Computed values

triclinic ordered GeS₀.₂₅Se₀.₂₅Te₀.₅ in #1 by r²SCAN → theoretical VBM–CBM gap 0.72 eV
InScNAs in P3m1 by GGA-PBE → calculated density 4.958 g/cm^3, nearest-neighbor distance averaged over all atoms 2.302 angstrom, a-axis lattice constant 3.881 angstrom, c-axis length 6.386 angstrom, average of the 3 shortest interatomic distances from the Sc site 2.257 angstrom
orthorhombic ordered W₀.₇₅Mo₀.₂₅O₃ in #25 by PET-MAD-S 1.6 (machine-learned potential) → min. optical phonon freq. at Γ (imag. as negative) -155.6 cm-1
SiWO5 in Pm by GGA-PBEsol → theoretical minimum direct band gap 2.704 eV
PbSe, 2D slab, -1% biaxial strain in its plane by GGA-PBEsol → electron effective mass 0.11 mₑ
orthorhombic AgPd₂ in #63, at 8 GPa by GGA-PBEsol → cell volume per atom 14.5 Å^3/atom
orthorhombic InCuPCl in #24, +2% biaxial strain in the (001) plane by MACE-MPA-0 (machine-learned potential) (remark: doubtful: it relaxed to a cell whose proportions differ from the given one's by over 8%) → cell volume per atom 26.9 Å^3/atom
kalininite (Cr₂ZnS₄), -1.5% uniaxial strain along [001] by DFT-LDA → largest local spin magnetic moment μ_spin 2.760 μB
cubic HfRb₄Se₄ in #215 by GGA-PBEsol → electron effective mass 0.37 mₑ
monoclinic NiPt₂TiSi₄ in #6 by BLYP (remark: doubtful: it includes the strain energy of another functional's geometry) → formation energy -0.37 eV/atom
monoclinic ordered PtGe₀.₃₇₅Si₀.₆₂₅ in #6 by PET-OMAD-S (machine-learned potential) → min. optical phonon freq. at Γ (imag. as negative) 22.12 cm-1
orthorhombic CdSbSnBr in #59, +1.5% uniaxial strain along [010] by SevenNet-l3i5 (machine-learned potential) → cell volume per atom 30.0 Å^3/atom
tetragonal Bi₂LaO₄Cl in #123, +2.25% shear strain between [110] and [001] by PBE0@PBE → theoretical minimum direct band gap 3.420 eV [experiment: unstrained Bi2LaO4Cl (P21/c): band gap = 2.79 eV (powder, optical absorption edge)]
hexagonal ordered Ge₀.₅Si₀.₅O₂ in #186 by rigid-ion Morse (force field) → cell volume per atom 18.9 Å^3/atom
monoclinic AlGaO₃ in #8, +1.5% uniaxial strain along [100] by GGA-PBE (remark: doubtful) → hole eff. mass (directional harmonic avg.) 4.182 mₑ
orthorhombic Pt₃Ti₃Ge₂Si in #20 by PET-MAD-S 1.6+D3(BJ) (machine-learned potential) → polycrystalline shear modulus in the Voigt-Reuss-Hill approximation 68.80 GPa, Hill-averaged Young's modulus 181.8 GPa, max. Γ phonon freq. (computed cell) 356.7 cm-1, total energy with respect to the I4̄m2-ordered phase -0.269 meV per atom
orthorhombic AuCoTi₂P₂ in #31, on the lattice of Mn2CoAuP2 by r2SCAN+rVV10 → DOS within ~0.4 eV of E_F 0.739 states/eV per atom
monoclinic Ge₂SiN₄ in #6, +1% biaxial strain in the (001) plane by SevenNet-l3i5+D3(BJ) (machine-learned potential) → ΔE vs. the undeformed cell 2.436 meV per atom, avg. in-plane stress (+ = tension) 3.281 GPa
cubic ThO₂, +2% biaxial strain in the (001) plane, other dimensions held by r2SCANh+SOC → theoretical minimum direct band gap 5.779 eV [experiment: unstrained ThO2 (fluorite (cubic), Fm-3m): band gap = 5.4 eV (single crystal, spectroscopic ellipsometry)]
monoclinic GeSi₂O₆ in #5, -0.8% uniaxial strain along [001] by rigid-ion Morse (force field) → ΔE vs. the undeformed cell 0.209 meV per atom, uniaxial stress (tension positive) -0.604 GPa
Ag2InSn in Cmmm, +2% biaxial strain in the (010) plane by PET-MAD-S 1.6 (machine-learned potential) → ΔE vs. the undeformed cell 4.122 meV per atom, avg. in-plane stress (+ = tension) 1.476 GPa
tetragonal ordered Hf₀.₅Ti₀.₅O₂ in #115, at 9 GPa by r²SCAN → cell volume per atom 10.0 Å^3/atom
ScInGa2O6 in R3, +1% biaxial strain in the (0001) plane by GGA-PBE → out-of-plane strain ε_⊥ for the (0001) orientation -0.810 %
B2 NiAl in Pm-3m, +1% uniaxial strain along [111] by GGA-PBEsol → cell volume per atom 11.8 Å^3/atom [experiment: unstrained NiAl (Pm-3m): volume = 11.96 Å³/atom (diffraction)]
cubic AgLuRb₂I₆ in #225 by PET-OMAD-S+D3(BJ) (machine-learned potential) → polycrystalline shear modulus in the Voigt-Reuss-Hill approximation 5.56 GPa, Hill-averaged Young's modulus 15.47 GPa, C11 35.96 GPa, C12 17.56 GPa, C44 3.92 GPa
cubic SnZrSrCaO₆ in #216 by GGA-PBEsol → theoretical VBM–CBM gap 3.88 eV
MoHfS4 in P-6m2 by rVV10 → K_0 50 GPa
hexagonal InCoNi in #194 by PET-OMat-S (machine-learned potential) → cell volume per atom 14.0 Å^3/atom
rhombohedral ZrCu in #166 by revPBE → DOS within ~0.2 eV of E_F 1.120 states/eV per atom, mean carrier speed at the Fermi energy 3.848 10⁵ m/s, total-energy difference E − E_Cm 299.2 meV per atom
hexagonal Cu₅W in #182 by r²SCAN → cell volume per atom 12.4 Å^3/atom
LiGa3 in Pm-3m by r²SCAN → calculated density 5.604 g/cm^3, nearest-neighbor distance averaged over all atoms 2.829 angstrom, a-axis lattice constant 4.001 angstrom, average of the 12 shortest interatomic distances from the Ga site 2.829 angstrom
6H-SiC in #186, +1.6% biaxial strain in the (0001) plane by GGA-PBE → electron effective mass 0.46 mₑ [experiment: unstrained SiC (6H, P63mc): electron mass = 0.61 m_e]